DFT results

compound & symmetry & case & theory & remark & formation energy [eV/atom] & measured \\
\hline
BaSrHfZrO₆ & P4/nmm & - & DFT (LDA) & doubtful: it includes the strain energy of another functional's geometry & -3.90 & - \\
Si₂GeSn & R3m & - & DFT (PBEsol) & - & 0.10 & - \\
InGaN₂ & P3m1 & - & PET-OMAD-S+D3(BJ) (machine-learned potential) & - & -0.30 & - \\
Ga₅AlP₅N & Cm & - & DFT (PBE) & - & -0.43 & - \\
Y₂Sc₂AlInN₆ & Cm & - & DFT (PBEsol) & - & -1.40 & - \\
orthorhombic Co₂P & - & - & DFT (PBEsol) & - & -0.63 & formation enthalpy = -196 kJ/mol (298 K) \\
K3NaBa2Sn2O8 & P1 & - & MACE-MPA-0 (machine-learned potential) & - & -1.88 & - \\
SnGe₃F₈ & C2 & - & DFT (PBE) & - & -2.14 & - \\
RuCo6 & C2/m & - & DFT (PBEsol) & - & 0.10 & - \\
HfTiO₄ & P2₁ & - & MACE-MPA-0+D3(BJ) (machine-learned potential) & - & -3.47 & HfTiO4 (orthorhombic alpha-PbO2 type, disordered, Pbcn): formation enthalpy = -2034 kJ/mol (powder, 298 K, oxide-melt solution calorimetry with tabulated oxide enthalpies) \\
CdMg₃O₄ & Amm2 & - & MACE-MPA-0 (machine-learned potential) & - & -2.31 & - \\
Y₂Bi₂Se₃Te₃ & Cm & - & PBE+D3(BJ) & - & -1.01 & - \\
InGa₂Al₂As₅ & I-4m2 & - & PET-OMAD-S (machine-learned potential) & - & -0.32 & - \\
Nb₃VO₈ & C222 & - & DFT (PBE) & - & -2.41 & - \\
GeSnSi4N8 & Pm & - & PET-OMAD-S (machine-learned potential) & - & -0.73 & - \\
MgCdZn₂Se₃S & Cm & - & DFT (PBEsol) & - & -0.81 & - \\
WMo₃Se₂Te₆ & Pm & - & DFT (r2SCAN) & doubtful: it includes the strain energy of another functional's geometry & -0.30 & - \\
La₃Rh₃Sn₂Sb & Amm2 & - & MACE-MPA-0 (machine-learned potential) & - & -0.94 & - \\
HfSeTe & P3m1 & isolated sheet, 1 layer & DFT (PBE) & doubtful: it includes the strain energy of another functional's geometry & -1.18 & - \\
Ge₅Si₇ & Cm & - & DFT (PBEsol) & - & 0.02 & - \\
RbK₃Hg₂O₄ & Amm2 & - & MACE-MPA-0 (machine-learned potential) & - & -1.17 & - \\
ilmenite NaSbO3 & R-3 & - & r2SCAN+D3(BJ) & doubtful: it includes the strain energy of another functional's geometry & -1.90 & - \\
IrRuSe₄ & P2₁/c & - & MACE-MPA-0 (machine-learned potential) & - & -0.40 & - \\
ScInN₂ & P2/m & - & DFT (PBE) & doubtful: it includes the strain energy of another functional's geometry & -0.74 & - \\